{"formula": "BaZrN2", "sg": "#129", "case": "+3% uniaxial deformation along [001], cell otherwise fixed", "xc": "DSH", "computed E_g (direct) [eV]": 2.458, "experimental value": "unstrained BaZrN2 (P4/nmm): smallest direct gap = 1.99 eV (298 K, diffuse reflectance)"}
{"formula": "C10H8N2", "sg": "#14", "xc": "DD-r2SCANH", "computed E_g (direct) [eV]": 5.642}
{"formula": "TiSOCl6", "sg": "#2", "xc": "HSEsol", "computed E_g (direct) [eV]": 3.694}
{"formula": "Si3Ge5", "sg": "R3m", "xc": "r²SCAN", "computed E_g (direct) [eV]": 0.839}
{"formula": "ZrTi2Pt3Si3", "sg": "P3m1", "xc": "vdW-DF-C09", "computed E_g (direct) [eV]": 1.391}
{"formula": "Cs2KSnOF5", "sg": "#107", "case": "-0.8% strain applied along the [110] axis", "xc": "vdW-DF-cx", "computed E_g (direct) [eV]": 3.041}
{"formula": "C5FeSe5", "sg": "#15", "xc": "rVV10", "computed E_g (direct) [eV]": 1.538}
{"formula": "CH3N3O2Se", "sg": "#2", "xc": "HSE06+D3(BJ)", "computed E_g (direct) [eV]": 5.049}
{"formula": "K2PdHg2Cl8", "sg": "#12", "xc": "LDA", "remark": "doubtful: it relaxed to a cell whose proportions differ from the given one's by over 8%", "computed E_g (direct) [eV]": 1.405}
{"formula": "ordered Ti0.25Zr0.75SSe", "sg": "#156", "case": "+0.5% strain applied along the [1-100] axis", "xc": "HSE06+D3", "computed E_g (direct) [eV]": 1.040, "energy relative to the unstrained structure [meV per atom]": 0.186, "tension-positive uniaxial stress [GPa]": 0.601}
{"formula": "Cs3NaNb4O12", "sg": "Im-3m", "xc": "HSE", "computed E_g (direct) [eV]": 2.627}
{"formula": "CuCN (copper(I) cyanide)", "sg": "#183", "case": "+2.4% isotropic strain within the (11-20) plane", "xc": "rev-vdW-DF2", "computed E_g (direct) [eV]": 1.684}
{"formula": "Ca2GeS4", "sg": "P21/m", "xc": "B3LYP", "computed E_g (direct) [eV]": 3.697}
{"formula": "layered lithium niobite", "case": "-1.2% strain applied along the [11-20] axis", "xc": "TASK", "computed E_g (direct) [eV]": 1.913}
{"formula": "CdZrSi2O7", "sg": "C2", "xc": "evGW0@PBEsol", "computed E_g (direct) [eV]": 6.174}
{"formula": "ordered GaP0.4As0.4Sb0.2", "sg": "#5", "xc": "M11", "computed E_g (direct) [eV]": 5.543}
{"formula": "C12H14Cl2N2O8", "sg": "P-1", "case": "at 4.5 GPa", "xc": "HSE06+D3", "computed E_g (direct) [eV]": 4.748}
{"formula": "BaNa2GeSSe3", "sg": "#8", "xc": "HSE", "computed E_g (direct) [eV]": 2.799, "hole eff. mass (directional harmonic avg.) [mₑ]": 0.984}
{"formula": "C2H6Cl5TaTe", "sg": "Cmc21", "xc": "LDA", "computed E_g (direct) [eV]": 1.663}
{"formula": "YScO4", "sg": "#8", "xc": "HSE", "computed E_g (direct) [eV]": 5.599}
{"formula": "ordered SnTe0.25S1.75", "sg": "#160", "xc": "r2SCAN+rVV10", "computed E_g (direct) [eV]": 0.319}
{"formula": "Ag2SiO3 (silver metasilicate)", "sg": "#19", "case": "(001) in-plane biaxial strain of +1.5%, no out-of-plane cell relaxation", "xc": "B3LYP", "computed E_g (direct) [eV]": 2.434}
{"formula": "Li2TlAsS4", "sg": "#121", "case": "+1% isotropic strain within the (100) plane", "xc": "HSE", "computed E_g (direct) [eV]": 2.543, "median optical transition energy [eV]": 6.782, "energy relative to the unstrained structure [meV per atom]": 0.495, "mean in-plane stress (negative in compression) [GPa]": 0.412}
{"formula": "SrCaSnPbTe4", "sg": "#10", "xc": "Hartree-Fock", "computed E_g (direct) [eV]": 6.396}